Computed values

Q: What does DFT-HSE06 give for zinc-blende BP [F-43m, no. 216] (-0.5% strain applied along the [111] axis)?
A: The theoretical band gap is 2.00 eV.
In experiments on unstrained BP (F-43m), the band gap is 2.1 eV (indirect).

Task: estimate the DFT-r2SCAN result for RuNbN [P4/nmm, no. 129].
Answer: theoretical band gap 0.00 eV

Q: What does GW (G0W0@PBE) give for antifluorite Be2C (under biaxial strain of +3% in the (001) plane, other dimensions fixed)?
A: The theoretical band gap is 1.51 eV.

Task: estimate the HSEsol result for rock-salt RbI.
Answer: theoretical band gap 4.82 eV
As measured, it has a band gap of 6.1 eV (rocksalt).

Task: estimate the DFT-PBE result for SrZn2As2 [P-3m1].
Answer: theoretical band gap 0.41 eV

Q: What does GW (G0W0@PBE) give for rock-salt MgSe [Fm-3m, no. 225]?
A: The theoretical band gap is 2.90 eV.
In the lab, MgSe (zinc blende, F-43m) shows a band gap of 4.05 eV (300 K).

Task: estimate the DFT-r2SCAN result for W2CoNi [Pmmm, no. 47].
Answer: theoretical band gap 0.00 eV

Q: What does GW (G0W0@PBE) give for BN [F-43m, no. 216] ((001) in-plane biaxial strain of +0.5%)?
A: The theoretical band gap is 5.93 eV.
Experimentally, unstrained BN (zincblende, F-43m) has a band gap of 6.4 eV (300 K, indirect).

Q: What does HSE06@PBE give for Na2HgO2 [I4/mmm, no. 139] (under biaxial strain of -4.5% in the (001) plane, other dimensions fixed)?
A: The theoretical band gap is 2.90 eV.

Q: What does GW (G0W0@PBE) give for GaBP2 [P-4m2, no. 115]?
A: The theoretical band gap is 1.03 eV.

Task: estimate the DFT-PBEsol result for BaGe [Cmcm, no. 63].
Answer: theoretical band gap 0.00 eV

Task: estimate the rev-vdW-DF2 result for cristobalite-type BPO4 [I-4].
Answer: theoretical band gap 7.19 eV

Q: What does DFT-PBE give for MoSb [P-6m2, no. 187]?
A: The theoretical band gap is 0.00 eV.

Q: What does r2SCAN+D3(BJ) give for Ca2As [I4/mmm]?
A: The theoretical band gap is 0.00 eV.

Q: What does TPSS give for pyrite-type FeTe2 [Pa-3]?
A: The theoretical band gap is 0.00 eV.
As measured, FeTe2 (Pnnm) has a band gap of 0.35 eV (electrical transport).

Q: What does DFT-r2SCAN give for L21 HfNi2Ga?
A: The theoretical band gap is 0.00 eV.